Computed values

DFT-PBEsol run on Al [Fm-3m] finished: density of states within about 0.2 eV of the Fermi energy = 0.385 states/eV per atom, average Fermi velocity = 14.91 10⁵ m/s, Drude ħω_p (rms average over x, y and z) = 12.45 eV, orientationally averaged ρλ figure of merit = 5.008 10⁻¹⁶ Ω m² [measured: plasma energy = 14.8 eV, product of resistivity and mean free path = 7.6 10⁻¹⁶ Ω m² (single crystal, by Fuchs' model, residual resistivity against thickness)]
DFT (LDA) run on BiAsTe3 [Cm] finished: lowest zone-centre optic mode frequency (negative when imaginary) = 36.42 cm⁻¹
r2SCAN+rVV10 run on CuRu5 [P-6m2] finished: density of states within about 0.2 eV of the Fermi energy = 0.811 states/eV per atom
DFT-PBEsol run on PdYP [F-43m] finished: calculated band gap = 0.56 eV
BLYP run on PbLaSbO6 [P312], 20 GPa finished: volume per atom = 13.7 Å³/atom
DFT-r2SCAN run on Mo [Fd-3m] finished: volume per atom = 16.2 Å³/atom [measured: Mo (Im-3m): volume = 15.59 Å³/atom (diffraction)]
DFT-HSE06 run on TiW3N4 [Pm] finished: density of states within about 0.2 eV of the Fermi energy = 0.083 states/eV per atom
DFT-r2SCAN run on Hf3N4 [C2/m] finished: volume per atom = 13.0 Å³/atom [measured: Hf3N4 (I-43d): volume = 10.75 Å³/atom (diffraction)]
DFT-PBEsol run on ZnCuAgSr [R3m] (remark: doubtful) finished: Drude ħω_p (c-axis component) = 3.786 eV, ρλ figure of merit for c-axis transport = 23.00 10⁻¹⁶ Ω m²
DFT-HSE06 run on Sn2Ag2Ca [Fmmm] finished: calculated band gap = 0.00 eV
DFT-PBEsol run on wurtzite ZnS, (10-10) plane strained biaxially by +1% finished: calculated band gap = 2.03 eV [measured: unstrained ZnS (2H, P63mc): band gap = 3.91 eV (2 K, gap at Gamma)]
DFT-HSE06 run on Y2CSe [P63/mmc] finished: ΔEf = -1.37 eV atom⁻¹
DFT-r2SCAN run on SnTi2PbO6 [Amm2], (001) plane strained biaxially by +1.2% (remark: without LO-TO splitting) finished: highest optical phonon frequency at Γ = 835 cm⁻¹
SevenNet-l3i5 (machine-learned potential) run on NbTaCa4N6 [C2] finished: ΔEf = -1.20 eV atom⁻¹
DFT-r2SCAN run on B2NP [P3m1], (11-20) plane strained biaxially by -1.5% finished: volume per atom = 8.6 Å³/atom
DFT-PBEsol run on CoCN2 [P63/mmc], biaxially strained by -3% in the (0001) plane, cell otherwise fixed (remark: without LO-TO splitting) finished: highest optical phonon frequency at Γ = 1977 cm⁻¹
r2SCAN+D3(BJ) run on ZrHfN2 [Pmma] finished: density of states within about 0.2 eV of the Fermi energy = 0.260 states/eV per atom
DFT-HSE06 run on AlMoNb2C2 [P63mc] finished: density of states within about 0.4 eV of the Fermi energy = 0.322 states/eV per atom
DFT-PBEsol run on ZnLuNi [P-62m] finished: lowest zone-centre optic mode frequency (negative when imaginary) = 59.72 cm⁻¹
PET-OMat-S (machine-learned potential) run on BiGaS2 [P2/c] finished: volume per atom = 23.3 Å³/atom
PET-OMat-S (machine-learned potential) run on InCuNiNb [F-43m], lattice fixed to that of HfNiCuIn finished: lowest zone-centre optic mode frequency (negative when imaginary) = 124.0 cm⁻¹
DFT-r2SCAN run on GaBiSO6 [P312] finished: mh* (harmonic average over directions) = 0.612 m_e
PET-OMAD-S (machine-learned potential) run on WNbTa4 [Amm2] finished: Hill shear modulus = 35.95 GPa, VRH Young's modulus = 101.3 GPa, max. Γ phonon freq. (computed cell) = 203.9 cm⁻¹, mixing enthalpy with respect to Cmmm Nb5W and Cmmm Ta5W = -1.010 meV atom⁻¹, Poisson's ratio (Hill) = 0.408, polycrystalline longitudinal sound velocity = 3.804 km s⁻¹
LAK run on LiCsTeBr4Cl2 [C2] (remark: doubtful: it includes the strain energy of another functional's geometry) finished: mixing enthalpy with respect to P312 CsLiTeCl6 and P312 CsLiTeBr6 = -2.398 meV atom⁻¹
DFT-HSE06 run on Mg6SiO8 [Fm-3m] finished: calculated band gap = 6.83 eV
DFT-HSE06 run on AlGa2ScN4 [P3m1], (0001) plane strained biaxially by -4.5% finished: calculated band gap = 3.49 eV
DFT-r2SCAN run on MgZnHg2S4 [Cm] finished: K0 = 62 GPa
DFT-HSE06 run on GeSn2Se6 [C2/m] finished: me* = 0.35 m_e
DFT-HSE06 run on ordered PbSe0.25Te0.75 [P4/mmm], (110) plane strained biaxially by -3% finished: a = 4.494 Å, c lattice constant = 12.50 Å, mass per unit volume = 8.498 g/cm^3, mean nearest-neighbour (NN) spacing = 3.085 Å, minimum first-shell coordination distance d_min of Pb = 3.026 Å, longest Pb–X distance (X = first-shell neighbor) = 3.232 Å
optB88-vdW run on ZrSeS4 [P2/m] (remark: without LO-TO splitting) finished: highest optical phonon frequency at Γ = 323 cm⁻¹
MACE-MPA-0+D3(BJ) (machine-learned potential) run on YHBrI [P63mc], 1 GPa finished: lowest zone-centre optic mode frequency (negative when imaginary) = 23.70 cm⁻¹
DFT-PBEsol run on ordered Sn0.9Si0.1 [I-4] finished: volume per atom = 33.1 Å³/atom